First-principles data

With r2SCAN0, we obtain for Cs4Na2SbP (space group P-6m2, no. 187) a calculated minimum direct band gap of 1.759 eV.

With DFT (PBEsol), we obtain for potarite (PdHg) (space group P4/mmm, no. 123) (+3% shear strain between [100] and [001]) (remark: without LO-TO splitting) a highest phonon wavenumber at q = 0 (without LO–TO splitting) of 171 1/cm.

With HSE06 hybrid DFT, we obtain for CuMn2InTe4 (space group I-42m, no. 121) an average electron effective mass of 0.22 mₑ.

Calculations on AgCu2LaBi2 (space group P-3m1, no. 164) with TASK yield an average DOS within approximately ±0.2 eV of the Fermi level of 0.037 states/eV per atom.

With r2SCAN+D3(BJ), we obtain for Ag3LaAs2 (space group P-3m1, no. 164) a heat of formation of -0.6 eV atom⁻¹.

Calculations on Sc4C3 (space group I-43d, no. 220) with r2SCAN-L yield an atomic volume of 13 Å³ per atom.

When unstrained Nb2Se3 (P21/m) is measured, the band gap is 0 eV (a metal, no gap). With HSE06 hybrid DFT, we obtain for Nb2Se3 (space group P21/m, no. 11) (+3.6% biaxial strain in the (100) plane, other dimensions held) a calculated VBM–CBM gap of 0.0 eV.

Calculations on KCaSbBr2Cl4 (space group C2) with M05 yield a calculated VBM–CBM gap of 5.1 eV.

Calculations on Ba6Zn2HgIn3 (space group Immm) (+6.75% shear strain between [010] and [100]) with r2SCAN+SOC yield a calculated VBM–CBM gap of 0.0 eV.

With mBEEF, we obtain for CaBi2HfO6 (space group P-6m2, no. 187) a median optical transition energy of 5.976 eV.

Calculations on NbCr3Al2C2 (space group P3m1) with r2SCAN meta-GGA (remark: doubtful: the average over energy may be far from the value at the Fermi level itself, and can even change the other way) yield an average DOS within approximately ±0.2 eV of the Fermi level of 0.641 states/eV per atom.

In the lab, C4H6N4O4 (R-3) at ambient pressure shows a = 23.093, c = 6.603 Å (293 K, diffraction). Calculations on C4H6N4O4 (space group R-3, no. 148) (at 6 GPa) with r2SCAN+D3(BJ) yield a lattice constant a of 22.41 Å, a unit-cell parameter c of 5.636 Å, a density of 2.124 g cm⁻³, a mean nearest-neighbour distance of 1.121 Å, a shortest O nearest-neighbour distance of 1.033 Å and a distance from O to its farthest first-shell neighbor of 1.257 Å.

With PET-OMat-S (machine-learned potential), we obtain for TaMnAu6 (space group C2/m, no. 12) a minimum optical phonon frequency ω_min at the Γ point (imaginary modes negative) of 49.68 1/cm.

Calculations on Ta2Ni2Zn3 (space group C2/m, no. 12) with MACE-MPA-0 (machine-learned potential) yield an atomic volume of 14 Å³ per atom.

With DFT (PBEsol), we obtain for MgLi2SiSe4 (space group I-42m, no. 121) a calculated VBM–CBM gap of 2.2 eV.

With PET-OMat-S (machine-learned potential), we obtain for MgTiN2 (space group P3m1, no. 156) a heat of formation of -1.2 eV atom⁻¹.